Task: estimate the PBE+D3(BJ) result for Nb₃MoS₈ in No. 160.
Answer: calculated VBM–CBM gap 0.00 eV

Q: What does HSE give for the (112̄0) surface plane of Sn₂SbCl in No. 166 (t_film = 6.7 Å)?
A: The calculated VBM–CBM gap is 0.00 eV.

Q: What does GGA-PBEsol give for the (100) surface plane of PtNiGeSi in No. 31 (t_film = 7.0 Å)?
A: The calculated VBM–CBM gap is 0.00 eV.

Q: What does HSE06@PBE give for a freestanding sheet of rhombohedral WS₂ (2L)?
A: The calculated VBM–CBM gap is 1.89 eV.
When WS2 (R3m) is measured, the optical gap is 1.95 eV (film, 1 layer, 295 K, micro-photoluminescence peak).

Task: estimate the SCAN result for Sb₂Se₃ in No. 62.
Answer: calculated VBM–CBM gap 0.89 eV
Experimentally, Sb2Se3 (Pnma) has a band gap of 1.2 eV (300 K).

Q: What does GLLB-SC give for a freestanding sheet of HfSSe in No. 156 (3L)?
A: The calculated VBM–CBM gap is 1.29 eV.

Q: What does rev-vdW-DF2 give for a freestanding sheet of TaWS₄ in No. 8 (3L)?
A: The calculated VBM–CBM gap is 0.00 eV.

Task: estimate the revTPSS result for the (112̄0) surface plane of Sn₂GeSeTe₂ in No. 156 (t_film = 6.4 Å).
Answer: calculated VBM–CBM gap 0.32 eV